DFT results

Q: What does DFT-r2SCAN give for FeCo9Ni2 (P3m1)?
A: The cell volume per atom is 10.7 Å³/atom.

Q: What does MACE-MPA-0+D3(BJ) (machine-learned potential) give for monoclinic C7H8N4S (P21)?
A: The cell volume per atom is 10.6 Å³/atom.
In the lab, C7H8N4S (P21) shows a volume of 10.49 Å³/atom (296 K, diffraction).

Task: estimate the DFT-PBEsol result for Zn2Al (Immm).
Answer: cell volume per atom 15.0 Å³/atom

Task: estimate the PET-MAD-S 1.6+D3(BJ) (machine-learned potential) result for orthorhombic C4H16Cl6N2Pt (Immm) (pressurized to 8 GPa).
Answer: cell volume per atom 9.6 Å³/atom

Q: What does DFT (LDA) give for rhombohedral Cu3TaS3Te (R3m)?
A: The cell volume per atom is 20.4 Å³/atom.

Task: estimate the DFT-r2SCAN result for RuIrO4 (Cmmm) (+3% uniaxial strain along [010]).
Answer: cell volume per atom 10.8 Å³/atom

Q: What does DFT-PBEsol give for rhombohedral Fe6IrGa (R-3m)?
A: The cell volume per atom is 11.8 Å³/atom.

Q: What does vdW-DF-cx give for orthorhombic SrZn2O3 (Immm)?
A: The cell volume per atom is 12.4 Å³/atom.

Q: What does DFT-PBEsol give for tetragonal Ti5Co4Al (P4/mmm) ((110) biaxial strain, ε = -3%)?
A: The cell volume per atom is 12.9 Å³/atom.

Q: What does DFT-r2SCAN give for trigonal CoNi2Cu3Sn6 (P3m1)?
A: The cell volume per atom is 17.7 Å³/atom.

Task: estimate the DFT-PBEsol result for alpha-Al4SiC4 (pressurized to 1.5 GPa).
Answer: cell volume per atom 11.1 Å³/atom
In the lab, Al4SiC4 (P63mc) at ambient pressure shows a volume of 11.20 Å³/atom (298 K, diffraction).

Q: What does PET-OMat-S (machine-learned potential) give for rhombohedral Sc4SeTe2 (R-3m) ((11-20) biaxial strain, ε = +1%)?
A: The cell volume per atom is 24.9 Å³/atom.

Q: What does vdW-DF3-opt2 give for cubic AsS2 (Pa-3)?
A: The cell volume per atom is 19.6 Å³/atom.

Task: estimate the GAM result for TiP (Fm-3m).
Answer: cell volume per atom 14.6 Å³/atom

Q: What does PET-OMAD-S (machine-learned potential) give for In5AlN4P2 (P3m1)?
A: The cell volume per atom is 17.5 Å³/atom.

Task: estimate the SevenNet-l3i5 (machine-learned potential) result for tetragonal TiIrO4 (P-421m).
Answer: cell volume per atom 10.9 Å³/atom